First-principles data

* chernovite (yttrium orthoarsenate): DFT (PBE) average ε_∞ 3.595, orientationally averaged refractive index in the long-wavelength limit 1.896, n_e − n_o 0.143
* wolframite-type scandium orthotantalate in P2/c, (0 1 0)-oriented surface, 11.4-Å-thick slab: HSEsol calculated band gap 5.58 eV
* PtCuAl3 in P3m1, (11-20)-oriented surface, 8.5-Å-thick slab: PET-MAD-S 1.6 (machine-learned potential) γ_surf 1.40 J/m^2
* wurtzite CdS in P63mc, P substituting for S, under +0.75% of biaxial strain in the (0001) plane, 1 in 18: r²SCANh calculated max. energy gap near E_F 1.295 eV, calculated gap between the highest occupied and lowest unoccupied levels 0.504 eV, net spin magnetic moment per cell 1 Bohr magnetons, max. atomic spin moment m_s 0.227 Bohr magnetons [observed: undoped CdS (P63mc): band gap = 2.4 eV (295 K)]
* rutile titanium(IV) oxide in P4_2/mnm, (1 0 0)-oriented surface, 4.6-Å-thick slab: DFT (PBE) CBM depth below vacuum 4.76 eV [observed: TiO2 (rutile, P42/mnm): electron affinity = 4 eV (single crystal, derived from Au barrier height, assuming effective mass 9 m0, Au Schottky barrier)]
* LuF3 in P-3c1, (0001) surface, 6.8 Å film: optB88-vdW calculated direct gap E_g,dir 6.933 eV
* GeMg2Se3 in P-3m1, (11-20)-oriented surface, 3.9-Å-thick slab: HSE06 hybrid DFT calculated direct gap E_g,dir 2.955 eV
* germanium(IV) oxide in I4/mmm: DFT (PBE) (remark: doubtful: it includes the strain energy of another functional's geometry) enthalpy of formation -1.40 eV atom⁻¹ [observed: GeO2 (phase not stated): formation enthalpy = -536.8 kJ/mol (298 K)]
* Y2Sc3N5 in C2/m: DFT (PBE) calculated gap between the highest occupied and lowest unoccupied levels 0.018 eV
* copper dibromide in C2/m: PBE+D3(BJ) unit-cell edge length a 7.177 Å, cell parameter along the b axis 3.478 Å, cell parameter along the c axis 6.735 Å, theoretical density 5.038 g/cm³, mean nearest-neighbour (NN) spacing 2.417 Å, cell angle beta (conventional cell) 118.9 deg [observed: a = 7.2, b = 3.5, c = 7 Å (monoclinic layered, quasi-1D chains, 298 K, powder XRD, on the paper's own axes), density = 4.77 g/cm³ (monoclinic, 298 K)]
* ordered SnSe0.25S1.75, sheet: HSE06 hybrid DFT (remark: doubtful) CBM depth below vacuum 4.80 eV
* pyrite-type palladium diselenide, (0 0 1)-oriented surface, 12.4-Å-thick slab: DFT (PBE) E_vac − E_F 4.87 eV [observed: PdSe2 (puckered pentagonal layered, Pbca): work function = 4.88 eV (film, 20 layers, Kelvin probe force microscopy)]
* InGaO3 in R3c: DFT (PBEsol) calculated max. energy gap near E_F 1.702 eV, calculated gap between the highest occupied and lowest unoccupied levels 1.702 eV [observed: InGaO3 (β-Ga2O3 type, C2/m): band gap = 3.3 eV (approximate)]
* In3Al2GaS2Se4 in Cm: PBE+D3(BJ) V/N 25.7 Å^3/atom
* InScO3 in R3c: DFT (PBE) enthalpy of formation -2.51 eV atom⁻¹
* W2Mo2Se7Te in Cm, Bi substituting for Te, 1 in 4: r²SCAN+D3(BJ) net spin magnetic moment per cell 1 Bohr magnetons, max. atomic spin moment m_s 0.169 Bohr magnetons
* AgRh in P4/mmm: DFT (PBEsol) electronic DOS in a window of about ±0.4 eV centered on the Fermi energy 1.290 states/eV per atom, near-E_F spin polarization -21.68 %, max. atomic spin moment m_s 0.572 Bohr magnetons, isotropically averaged Drude plasma energy 6.476 eV, ħω_p,ab 6.970 eV, Drude plasma energy ħω_p along the c axis 5.356 eV
* NbRuCoAl in P4mm: DFT (PBEsol) enthalpy of formation -0.43 eV atom⁻¹
* cubic indium monophosphide in F-43m, Ga replacing In (Ga(In)), substitution level 1/16: DFT (PBE) unit-cell edge length a 5.930 Å, avg. dopant–NN distance (4 neighbors) 2.424 Å, relative change in volume per atom -1.422 %
* LaBi2 in Cmce, (1 1 0)-oriented surface, 6.9-Å-thick slab: vdW-DF-cx E_vac − E_F 3.44 eV
* cubic K2SiF6 in Fm-3m, (110) surface, 11.5 Å film: DFT (PBEsol) VBM depth below vacuum 8.34 eV
* GeSSe in P3m1, sheet, 3 layers: r²SCAN+D3(BJ) (remark: doubtful) CBM depth below vacuum 5.52 eV
* WAs in P6_3mc, (10-10)-oriented surface, 5.2-Å-thick slab: DFT-LDA E_vac − E_F 5.01 eV
* ordered Mg0.2Cd0.8Se in R3m: PET-OMat-S (machine-learned potential) enthalpy of formation -0.75 eV atom⁻¹
* ScAl3O6 in R3, neutral Sc-on-Al antisite (Sc(Al)) (site 1 of 3), 40-atom host supercell, chemical potentials taken from the elemental phases: optB86b-vdW (remark: doubtful: it includes the strain energy of another functional's geometry) formation energy E_f -0.59 eV
* cadmium diiodide in R3m: HSE06+D3(BJ) calculated direct gap E_g,dir 3.384 eV [observed: CdI2 (P63mc): smallest direct gap = 3.8 eV (at an unstated temperature, by optical reflectivity, on a single crystal)]
* TiTaC2 in P4/mmm, Nb replacing Ta (Nb(Ta)), substitution level 1/8: r2SCAN meta-GGA unit-cell edge length a 3.118 Å, cell parameter along the c axis 4.401 Å, avg. dopant–NN distance (6 neighbors) 2.214 Å, relative change in volume per atom 0.069 %
* In3NPSb in P3m1, neutral vacant N site (Va(N)), supercell size: 24 atoms: DFT (PBEsol) electronic DOS in a window of about ±0.4 eV centered on the Fermi energy 0.286 states/eV per atom
* 2H-tantalum disulphide in P6_3/mmc, sheet, number of layers: 2: r2SCAN meta-GGA E_vac − E_F 6.09 eV [observed: TaS2 (P63/mmc): work function = 5.6 eV]
* ordered Hf0.5Zr0.5MoW in Imm2: optB88-vdW electronic DOS in a window of about ±0.4 eV centered on the Fermi energy 0.552 states/eV per atom
* InGa2N3 in Imm2, (0 1 0)-oriented surface, 20.0-Å-thick slab: HSE06@PBE calculated band gap 1.63 eV
* ferrous disulfide, (001) film, ~8 Å thick, outermost S replaced by Te: HSEsol CBM depth below vacuum 3.98 eV